{"formula": "monoclinic Bi5V2O12", "sg": "C2, no. 5", "xc": "r2SCAN+U", "maximum local magnetic moment [μ_B]": 0.78, "magnetic polarization J [T]": 0.00, "ferromagnetic stabilization energy relative to the lowest competing magnetic order [meV per magnetic atom]": -2}
{"formula": "double perovskite Ca2NiWO6", "xc": "r²SCAN", "maximum local magnetic moment [μ_B]": 1.64, "magnetic polarization J [T]": 0.00, "ferromagnetic stabilization energy relative to the lowest competing magnetic order [meV per magnetic atom]": -20, "lab value": "ordered moment = 1.94 μB (for Ni, 10 K, neutron powder diffraction)"}
{"formula": "tetragonal Al2IrO6", "sg": "P42/mnm, no. 136", "xc": "r²SCAN", "maximum local magnetic moment [μ_B]": 0.35, "magnetic polarization J [T]": 0.00, "Fermi-level spin polarization magnitude [%]": 0.00, "ferromagnetic stabilization energy relative to the lowest competing magnetic order [meV per magnetic atom]": -14}
{"formula": "orthorhombic MgCo2Mn2O8", "sg": "Imm2, no. 44", "xc": "r2SCAN+U", "maximum local magnetic moment [μ_B]": 2.65, "magnetic polarization J [T]": 0.00, "ferromagnetic stabilization energy relative to the lowest competing magnetic order [meV per magnetic atom]": -1}
{"formula": "Sc2Al", "sg": "P63/mmc", "xc": "r²SCAN", "maximum local magnetic moment [μ_B]": 0.31, "magnetic polarization J [T]": 0.14, "Fermi-level spin polarization magnitude [%]": 53, "ferromagnetic stabilization energy relative to the lowest competing magnetic order [meV per magnetic atom]": 8}
{"formula": "cubic Fe15Ir", "sg": "Pm-3m, no. 221", "xc": "r²SCAN", "maximum local magnetic moment [μ_B]": 2.86, "magnetic polarization J [T]": 2.49, "Fermi-level spin polarization magnitude [%]": 63, "ferromagnetic stabilization energy relative to the lowest competing magnetic order [meV per magnetic atom]": 152}
{"formula": "orthorhombic Hf2Be3", "sg": "Cmcm, no. 63", "xc": "r²SCAN", "remark": "the magnetic order is undecided", "maximum local magnetic moment [μ_B]": 0.16, "magnetic polarization J [T]": 0.07, "Fermi-level spin polarization magnitude [%]": 8, "ferromagnetic stabilization energy relative to the lowest competing magnetic order [meV per magnetic atom]": 0.0}
{"formula": "tetragonal Sr2Cu2CoO2S2", "sg": "I4/mmm, no. 139", "xc": "HSEsol", "remark": "the magnetic order is undecided", "maximum local magnetic moment [μ_B]": 2.46, "magnetic polarization J [T]": 0.00, "lab value": "ordered moment = 3.81 μB (for Co, powder neutron diffraction)"}
{"formula": "hexagonal TiCrIr2B2", "sg": "P-62m, no. 189", "xc": "r²SCAN", "remark": "the magnetic order is undecided", "maximum local magnetic moment [μ_B]": 1.93, "magnetic polarization J [T]": 0.12, "Fermi-level spin polarization magnitude [%]": 20, "ferromagnetic stabilization energy relative to the lowest competing magnetic order [meV per magnetic atom]": -88, "lab value": "TiCrIr2B2 (phase not stated): saturation moment per atom = 0.0083 μB (2 K, at 5 T)"}
{"formula": "Ni7As", "sg": "Fm-3m", "xc": "r²SCAN", "maximum local magnetic moment [μ_B]": 0.82, "magnetic polarization J [T]": 0.52, "Fermi-level spin polarization magnitude [%]": 49, "ferromagnetic stabilization energy relative to the lowest competing magnetic order [meV per magnetic atom]": 28}
{"formula": "CeCuSi", "sg": "P63/mmc", "xc": "r²SCAN", "remark": "the magnetic order is undecided", "maximum local magnetic moment [μ_B]": 0.93, "magnetic polarization J [T]": 0.20, "Fermi-level spin polarization magnitude [%]": 78, "ferromagnetic stabilization energy relative to the lowest competing magnetic order [meV per magnetic atom]": 7, "lab value": "ordered moment = 1.25 μB (polycrystal, for Ce, 2.5 K, neutron powder diffraction), net moment = 0.4 μB/atom (roughly, extrapolated to zero field, at 4.2 K, by high-field magnetisation, on a powder)"}
{"formula": "barium monoferrite (BaFe2S4)", "sg": "I4/m", "xc": "r²SCAN", "maximum local magnetic moment [μ_B]": 3.16, "magnetic polarization J [T]": 0.00}
{"formula": "tetragonal Mn5B3", "sg": "I4/mcm, no. 140", "xc": "r²SCAN", "maximum local magnetic moment [μ_B]": 2.22, "magnetic polarization J [T]": 1.38, "Fermi-level spin polarization magnitude [%]": 35, "ferromagnetic stabilization energy relative to the lowest competing magnetic order [meV per magnetic atom]": 59}
{"formula": "cubic ferric oxide (Fe2O3)", "sg": "Ia-3, no. 206", "xc": "HSE06", "maximum local magnetic moment [μ_B]": 4.01, "magnetic polarization J [T]": 0.00, "lab value": "ordered moment = 4.02 μB (for Fe, 10 K, neutron powder diffraction); Fe2O3 (γ): saturation magnetisation = 0.52 T (298 K)"}
{"formula": "orthorhombic Ca3V2O7", "sg": "Cmc21, no. 36", "xc": "r2SCAN+U", "maximum local magnetic moment [μ_B]": 0.77}
{"formula": "orthorhombic Bi3FeO6", "sg": "Cmc21, no. 36", "xc": "r²SCAN", "maximum local magnetic moment [μ_B]": 3.59, "magnetic polarization J [T]": 0.00, "ferromagnetic stabilization energy relative to the lowest competing magnetic order [meV per magnetic atom]": -6}